ordered CsAg2Cl2I0.5Br0.5 (space group Pm) by DFT (PBEsol) → atomic volume 31.0 Å3/atom
ordered Ge0.5Si0.5O2 (space group C2) by SevenNet-0 (machine-learned potential) → atomic volume 16.1 Å3/atom
SrB6 (space group Pm-3m) by DFT (PBEsol) → atomic volume 10.4 Å3/atom
Sc3Li2NaN3Cl3 (space group Cm) by DFT (r2SCAN) → atomic volume 14.9 Å3/atom
NbWMo2 (space group Cmm2) by r2SCAN+rVV10 → atomic volume 16.1 Å3/atom
M'-type TaYO4 by DFT (PBEsol) → atomic volume 12.1 Å3/atom [experimental value: volume = 12.22 Å³/atom (diffraction)]
ordered Zr0.5Ti0.5N (space group C2/m) by SevenNet-l3i5 (machine-learned potential) → atomic volume 11.0 Å3/atom
ordered InSb0.25As0.25P0.5 (space group P-42m) by GFN1-xTB (tight binding) → atomic volume 28.7 Å3/atom
β-NiAs2 by DFT (PBEsol) → atomic volume 16.0 Å3/atom [experimental value: volume = 16.29 Å³/atom (diffraction)]
Hg2Pt3PdTe6 (space group P-3m1) by PET-OMat-S (machine-learned potential) → atomic volume 25.5 Å3/atom
Ta3ZrC4 (space group Pm-3m) by MACE-MPA-0 (machine-learned potential) → atomic volume 11.6 Å3/atom
SnCoO3 (space group R-3) by rigid-ion Morse (force field) → atomic volume 11.5 Å3/atom
ordered Sc0.8Al0.2N (space group Immm) by PET-OMAD-S (machine-learned potential) → atomic volume 10.6 Å3/atom
SnPbSe2 (space group R-3m) by PET-OMAD-S (machine-learned potential) → atomic volume 27.4 Å3/atom
Al4NiRu (space group R-3m) by PET-OMat-S (machine-learned potential) → atomic volume 16.1 Å3/atom
Ga3PAsSb (space group Imm2) by DFT (PBE) → atomic volume 24.7 Å3/atom
Ti4CoIr3Sb4 (space group P-43m) by DFT (r2SCAN) → atomic volume 18.7 Å3/atom
SnTiBa2O6 (space group P4mm) by rigid-ion Morse (force field) (remark: doubtful) → atomic volume 13.4 Å3/atom
ordered Mg0.75Zn0.25O (space group P-43m) by rigid-ion Morse (force field) → atomic volume 12.0 Å3/atom
Ti2CN (space group P4/mmm) by DFT (PBE) → atomic volume 9.9 Å3/atom
cubic AlAs by PET-MAD-S 1.6+D3(BJ) (machine-learned potential) → atomic volume 22.6 Å3/atom [experimental value: volume = 22.67 Å³/atom (diffraction)]
ordered In0.5Ga0.5Al2BP4 (space group Pm) by PET-OMat-S (machine-learned potential) → atomic volume 18.9 Å3/atom
β-PbLi (space group Pm-3m) by PET-OMat-S (machine-learned potential) → atomic volume 22.7 Å3/atom [experimental value: volume = 21.84 Å³/atom (diffraction)]
IrCo3 (space group Pmm2) by PET-OMat-S (machine-learned potential) → atomic volume 11.9 Å3/atom